Formula & Symmetry & System & lab value & Functional & Remark & Result \\
\hline
Y2Sc2AlN5 & Cm & -2.4% uniaxial strain along [100] & - & PBEsol & - & electron effective mass m* 0.26 m_0 \\
corundum-type In2O3 & R-3c, no. 167 & +2.25% [11-20] uniaxial strain & unstrained In2O3 (corundum type, R-3c): a = 5.49, c = 14.52 Å; unstrained In2O3 (α, corundum, R-3c): density = 7.3115 g/cm³ & PBEsol & - & lattice parameter a 5.514 Å; lattice constant c 14.45 Å; density ρ 7.163 g/cc; avg. NN distance rNN 2.133 Å; shortest O–neighbor distance in the first coordination shell 2.133 Å; maximum first-shell bond length around oxygen 2.282 Å \\
CrPbO4 & Cmmm & - & CrPbO4 (P21/c): volume = 14.62 Å³/atom (diffraction) & SevenNet-l3i5 (machine-learned potential) & - & V/N 12 Å³ per atom \\
CdSn2As2 & R-3m, no. 166 & - & - & PBEsol & - & near-Fermi-level density of states (DOS, window half-width ≈ 0.2 eV) 0.276 states/eV per atom \\
tetragonal BaTiO3 & P4mm & -3.6% biaxial strain in the (001) plane & unstrained BaTiO3 (P4mm): highest zone-centre phonon = 515 cm⁻¹ (single crystal, Raman) & PBE & without LO-TO splitting & highest optical phonon frequency at Γ 684 cm^-1 \\
YGaN2 & R-3m, no. 166 & - & - & PET-OMat-S (machine-learned potential) & - & formation energy -0.8 eV/atom \\
In2NAs & R3m, no. 160 & biaxial ε∥ = -3%, (0001) plane & - & r²SCAN & - & near-Fermi-level density of states (DOS, window half-width ≈ 0.2 eV) 0.168 states/eV per atom; strain energy per atom 17.80 meV/atom; average in-plane normal stress (+ tensile, − compressive) -4.709 GPa \\
Mg3Zn3In4N8 & C2, no. 5 & - & - & mBJ & - & hole conductivity effective mass (directional harmonic mean) 0.516 m_0 \\
ordered AlAs0.25Sb0.75 & Cm, no. 8 & - & - & PBE0 & - & calculated minimum direct band gap 2.119 eV \\
ordered GeSe0.5Te0.5 & P4/mmm, no. 123 & under an applied pressure of 1 GPa & - & AM05 & - & wavenumber of the lowest-lying optical phonon at the Brillouin zone centre (negative if imaginary) -100.4 cm^-1 \\
InBNSb & Cm & - & - & PBE+D3(BJ) & - & V/N 18 Å³ per atom \\
Ga2AlSb3 & Imm2, no. 44 & - & - & PBEsol & - & V/N 29 Å³ per atom \\
HfWO4 & P21, no. 4 & under +4.5% shear between [100] and [010] & - & PBEsol & - & avg. NN distance rNN 2.039 Å; shortest W–neighbor distance in the first coordination shell 1.981 Å; maximum first-shell bond length around tungsten 2.189 Å \\
SrAgAs & P63/mmc, no. 194 & +1.2% [1-100] uniaxial strain & - & LDA & without LO-TO splitting & highest optical phonon frequency at Γ 189 cm^-1 \\
α-Ti3C2Si & - & biaxial ε∥ = +2.4%, (0001) plane & - & PBEsol & - & near-Fermi-level density of states (DOS, window half-width ≈ 0.4 eV) 0.308 states/eV per atom; strain energy per atom 16.57 meV/atom; average in-plane normal stress (+ tensile, − compressive) 9.210 GPa \\
BaSrMn2O6 & P63/mmc & - & - & PBE+U & - & formation energy -2.5 eV/atom \\
SrCa2Fe6As6 & C2/m, no. 12 & - & - & PBE & - & formation energy -0.5 eV/atom \\
Co2ZrSi2 & I4/mmm, no. 139 & - & - & PBEsol & - & wavenumber of the lowest-lying optical phonon at the Brillouin zone centre (negative if imaginary) 174.2 cm^-1 \\
AuCu5Sn6 & C2/m, no. 12 & biaxial ε∥ = -3%, (010) plane & - & PBE & - & near-Fermi-level density of states (DOS, window half-width ≈ 0.4 eV) 0.385 states/eV per atom; strain energy per atom 14.91 meV/atom; average in-plane normal stress (+ tensile, − compressive) -3.871 GPa \\
HgZnSn2O6 & R3, no. 146 & - & - & SevenNet-0 (machine-learned potential) & - & formation energy -1.3 eV/atom \\
Bi3Se4 & R-3m, no. 166 & +1.6% [11-20] uniaxial strain & - & PBE+D3(BJ) & - & near-Fermi-level density of states (DOS, window half-width ≈ 0.2 eV) 0.383 states/eV per atom; strain energy per atom -1.219 meV/atom; tension-positive uniaxial stress -0.591 GPa \\
CrH2 & Fm-3m, no. 225 & - & - & PBEsol & not the ground state & near-Fermi-level density of states (DOS, window half-width ≈ 0.2 eV) 0.627 states/eV per atom; Fermi-surface average of vF 3.262 10⁵ m/s; spin polarization P close to the Fermi level 0.27 %; largest single-site spin moment (m_max) 0.561 μB \\
LaScTa2O8 & Cm & +2% uniaxial strain along [100] & - & MACE-MPA-0 (machine-learned potential) & - & strain energy per atom 1.754 meV/atom; tension-positive uniaxial stress 2.021 GPa \\
ordered Sc0.5Al0.5N & C2/m, no. 12 & biaxial ε∥ = +1.6%, (010) plane & - & MACE-MPA-0+D3(BJ) (machine-learned potential) & - & strain energy per atom 7.802 meV/atom; average in-plane normal stress (+ tensile, − compressive) 7.762 GPa \\